## Al<sub>2</sub>Mo<sub>4</sub>TaW in R-3m, no. 166, (11-20) slab, t<sub>film</sub> = 11.1 Å
SOGGA results
work function: 4.58 eV

## Ba<sub>2</sub>InSe<sub>4</sub> in P2<sub>1</sub>/m, no. 11
PET-OMAD-S (machine-learned potential) results
formation energy: -1.35 eV/atom

## V7Ru in Im-3m, neutral V-on-Ru antisite, 32-atom cell
HSE06 results
density of states within about 0.4 eV of the Fermi level: 1.058 states/eV per atom

## Cu<sub>3</sub>SbSe<sub>4</sub> in Pmm2, no. 25
optB88-vdW results
density of states within about 0.4 eV of the Fermi level: 0.543 states/eV per atom

## Se<sub>4</sub>Ti<sub>5</sub> in I4/m, no. 87, phosphorus incorporated on the selenium sublattice, substitution level 1/12
r2SCAN+SOC results
density of states within about 0.4 eV of the Fermi level: 0.778 states/eV per atom

## NbRh, (101) film, about 11 Å thick, with Ta for the outermost Nb
PBEsol results
mean distance to the nearest neighbour: 2.645 Å
height between the outermost atoms: 9.218 Å
distance from a replaced site to the nearest atom of the rest of the film: 2.620 Å

## S<sub>4</sub>TaW in Pmmn, no. 59, niobium incorporated on the tantalum sublattice, substitution level 1/4
r2SCAN+D3(BJ)-ATM results
density of states within about 0.4 eV of the Fermi level: 0.406 states/eV per atom

## CsIO<sub>6</sub>Pd in P312, no. 149
PBEsol results
shear modulus (Hill average): 23.08 GPa
Young's modulus (Hill average): 60.48 GPa
elastic constant C11: 140.0 GPa
elastic constant C12: 66.77 GPa
elastic constant C13: 19.42 GPa

## Sr3Cr2O8 in R-3m, neutral N interstitial, 26-atom cell
r2SCAN-L results
density of states within about 0.4 eV of the Fermi level: 0.506 states/eV per atom
spin polarisation near the Fermi level: 53.93 %
net spin moment of the cell: 2.534 μB

## AcLaSe<sub>2</sub>Te<sub>2</sub>Tl<sub>2</sub> in P2/m, no. 10
PBEsol results
mean electron effective mass: 0.76 m_e

## NaZr2AsTe2 in R-3m, Ta substituting for Zr, 1 in 8
r2SCAN results
lattice constant a: 4.021 Å
lattice constant c: 32.23 Å
mean distance from the doped site to its 6 nearest neighbours: 2.794 Å
change in volume per atom: -0.826 %

## I<sub>6</sub>Na<sub>2</sub>Tc in R-3, no. 148
vdW-DF3-opt1 results
calculated band gap: 0.00 eV

## tetragonal LaVO4 in I41/amd, Sr substituting for V, 1 in 6
PBEsol results
calculated widest gap near the Fermi level: 1.170 eV
calculated gap between filled and empty levels: 0.000 eV
expt.: undoped LaVO4 (monoclinic monazite, P21/c): band gap 3.5 eV (powder)

## Nb<sub>3</sub>Ru<sub>5</sub>Ti<sub>2</sub> in C2/m, no. 12, (100) slab, t<sub>film</sub> = 12.9 Å
r2SCAN results
surface energy: 2.52 J/m2

## Ca3Sc2HfAs6 in C2/m
optPBE-vdW results
density of states within about 0.4 eV of the Fermi level: 0.457 states/eV per atom

## SrMgSi in Pnma, (100) surface, 3.9 Å film
LDA results
work function: 3.25 eV